GGA-PBEsol run on Zn₇S₄Se₃ in #160 finished: bulk modulus = 72 GPa
DFT-LDA run on (0001) Co₂Si₃ surface in #164, 18.5 Å thick (remark: doubtful: it includes the strain energy of another functional's geometry) finished: surface energy = 1.8 J/m²
HSE06+D3 run on Sb₂SSe₂ in #160, 2D sheet, 2-layer (remark: doubtful) finished: electron affinity = 5.4 eV
r²SCAN run on Ta₂RuNiSn₂ in #122 finished: electron effective mass = 0.64 electron masses
HSE run on Pt₂SSe₂Te in #4, 2D sheet, 2-layer (remark: doubtful) finished: electron affinity = 4.3 eV
r²SCAN run on (110) V₂Pt₃ surface in #139, 3.8 Å thick finished: surface energy = 2.6 J/m²
SG4 run on (11-20) InGa₄As₃Sb₂ surface in #160, 4.2 Å thick (remark: doubtful: it includes the strain energy of another functional's geometry) finished: surface energy = 0.4 J/m²
GGA-PBEsol run on Al3PAs2 in Imm2, (010) surface, 11.9 Å film finished: ionization energy = 5.4 eV
HSE run on Sc₂BiS in #166, point defect W_Bi, 1 out of 7 finished: density of states within about 0.4 eV of the Fermi level = 0.460 states/eV per atom
r²SCAN run on Au₂Ag₂GaSn₇ in #8, two solute atoms near each other (remark: doubtful) finished: interaction energy of the pair (negative for attraction) = -0.085 eV
r²SCAN run on Ti6Ir5 in Cmmm, (010) surface, 19.0 Å film finished: work function = 4.3 eV
optPBE-vdW run on double perovskite Ca₂NiWO₆ finished: largest spin moment on one atom = 1.562 μB; vs measured: ordered moment = 1.94 μB (for Ni, at 10 K, by neutron diffraction, on a powder)
GGA-PBEsol run on IrAg2CuAl4 in P3m1 finished: bulk modulus = 132 GPa
HSE run on Hf2ZrNbN4 in R-3m, (11-20) surface, 7.9 Å film (remark: doubtful: it includes the strain energy of another functional's geometry) finished: surface energy = 2.8 J/m²
HSE run on ScPd₂Zn₃ in #191 finished: density of states within about 0.4 eV of the Fermi level = 0.453 states/eV per atom
optB88-vdW run on Ca₂LaTaO₆ in #148, point defect Mo_Ta, 1 out of 7 (remark: doubtful: it includes the strain energy of another functional's geometry) finished: substitution energy = 4.1 eV
HSE run on spinel Si₃N₄ finished: volume = 8 Å³ per atom; vs measured: Si3N4 (P63/m): volume = 10.42 Å³/atom (diffraction)
rVV10 run on ZrSn₄Se₁₀ in #164, point defect Va_Sn[0] (site 2 of 2), 45-atom host supercell, chemical potentials taken from the elemental phases finished: formation energy = 3.6 eV
WC run on wadsleyite (Mg₂SiO₄) in #74, point defect As_Si, 1 out of 4 finished: net spin moment of the cell = 0.999 μB, largest spin moment on one atom = 0.291 μB
r²SCAN run on Sc₃Cu₃SiGe₂ in #157, point defect Au_Cu, 1 out of 9 finished: lattice constant a = 6.519 Å, lattice constant c = 3.936 Å, mean distance from the doped site to its 12 nearest neighbours = 2.851 Å, change in volume per atom = 1.438 %
r2SCAN+SOC run on Rh₅InAl₄ in #123, point defect Tl_Al (site 1 of 2), 1 out of 16 finished: density of states within about 0.4 eV of the Fermi level = 0.262 states/eV per atom
HISS run on Nb₂Mo₃Si₁₀ in #69 finished: density of states within about 0.4 eV of the Fermi level = 0.186 states/eV per atom
r²SCAN run on (11-20) PbS surface in #194, 6.1 Å thick finished: mean distance to the nearest neighbour = 2.883 Å, distance between the film's outermost nuclei = 3.827 Å, shortest distance between two atoms = 2.863 Å
r²SCAN run on Pt2NiCu5 in Pbam, neutral Cu-on-Ni antisite, 32-atom cell, from the pure elements finished: formation energy = -0.3 eV
DFT-LDA run on La₃FeAl₃Si₂ in #157, point defect As_Si, 1 out of 6 finished: substitution energy = -1.3 eV
TASK run on CaSiF6 in Fm-3m, neutral Si vacancy, 32-atom cell finished: net spin moment of the cell = 4 μB, largest spin moment on one atom = 0.619 μB
HISS run on Na3Sr3La3O2F16 in P1, far pair (remark: doubtful) finished: computed widest gap near the Fermi level = 4.849 eV
r²SCAN run on (110) ScNi₂Zn surface in #123, 8.8 Å thick finished: density of states within about 0.2 eV of the Fermi level = 0.433 states/eV per atom
DFT-LDA run on (10-10) VAu₃ surface in #194, 9.9 Å thick (remark: not the ground state; doubtful: it includes the strain energy of another functional's geometry) finished: surface energy = 1.4 J/m²
r2SCAN+D4 run on (100) Cu₂InAlTe₄ surface in #82, 12.2 Å thick finished: surface energy = 0.7 J/m²
MACE-MPA-0 (machine-learned potential) run on ScSbO₄ in #14 finished: volume = 12 Å³ per atom
GGA-PBEsol run on CuBS₂ in #122, point defect Zr_Cu, 1 out of 10 finished: substitution energy = 2.2 eV